First-principles data

DFT (PBEsol) predicts that RuCo in No. 156 has a mass per unit volume of 11.16 g cm⁻³, a mean NN distance of 2.497 angstrom, a lattice constant a of 2.614 angstrom, a cell parameter along the c axis of 32.18 angstrom and an average Ru-site bond length (12 nearest neighbors) of 2.577 angstrom. PET-OMAD-S+D3(BJ) (machine-learned potential) predicts that Bi2Te3 in No. 166 (+1.6% (0001) biaxial strain) (remark: without LO-TO splitting) has a highest phonon wavenumber at q = 0 (without LO–TO splitting) of 135 cm⁻¹. Experimentally, unstrained Bi2Te3 (tetradymite, R-3m) has a highest zone-centre phonon of 134 cm⁻¹ (Raman spectroscopy). DFT (PBE) predicts that TiHfCN in P4/mmm has a near-Fermi-level density of states (DOS, window half-width ≈ 0.2 eV) of 0.281 states/eV per atom, an average Fermi velocity of 6.895 10⁵ m/s, an arithmetic mean of the Voigt and Reuss shear moduli of 190.1 GPa, an isotropic Young's modulus in the Voigt–Reuss–Hill (VRH) scheme of 457.8 GPa, a C11 of 529.1 GPa and a C12 of 160.2 GPa. DFT (PBEsol) predicts that L12-ordered PtFe3 has a Debye temperature derived from elastic moduli of 320.5 K. GFN1-xTB (tight binding) predicts that ordered InP0.5As0.5 in No. 8 (+1% [100] uniaxial strain) has a strain energy per atom of 0.490 meV atom⁻¹ and a longitudinal stress in uniaxial tension (+) or compression (−) of 0.575 GPa. r2SCAN meta-GGA predicts that AuCu3Sn4 in C2/m (-0.8% biaxial strain in the (001) plane) has a near-Fermi-level density of states (DOS, window half-width ≈ 0.2 eV) of 0.301 states/eV per atom, a strain energy per atom of 1.217 meV atom⁻¹ and a ⟨σ∥⟩ (tension positive) of -1.260 GPa. GFN1-xTB (tight binding) gives a sheet of WMo2S6 (+2.4% biaxial strain in its plane) a strain energy per atom of 12.40 meV atom⁻¹ and a mean in-plane 2D stress (positive = tensile) of 2.590 N/m. r²SCAN+D3(BJ)-ATM predicts that K3TaO8 in No. 121 ((001) plane strained biaxially by +1.5%, remaining dimensions unchanged) has a lowest ω_opt(Γ) (< 0 if imaginary) of 42.63 cm⁻¹, a direction-averaged optical dielectric constant of 2.587, a static refractive index n(0) averaged over directions of 1.609 and an optical anisotropy Δn (ne − no) of 0.019. MACE-MPA-0 (machine-learned potential) gives ordered Y2Mg0.5Zn0.5S4 in No. 216 a mean atomic volume of 24.5 Å³/atom. PBE0 predicts that ordered W0.5Mo0.5Se2 in No. 59 has a theoretical lowest direct bandgap of 2.325 eV. In the lab, W0.5Mo0.5Se2 (alloy, P63/mmc) shows a smallest direct gap of 1.6 eV (80 K, reflectance). HSE06@PBE predicts that Ca2NH in No. 164 has a theoretical band gap Eg of 2.73 eV. r2SCAN meta-GGA predicts that tetragonal BaTiO3 (-0.5% [100] uniaxial strain) has a strain energy per atom of 0.272 meV atom⁻¹ and a longitudinal stress in uniaxial tension (+) or compression (−) of -1.178 GPa.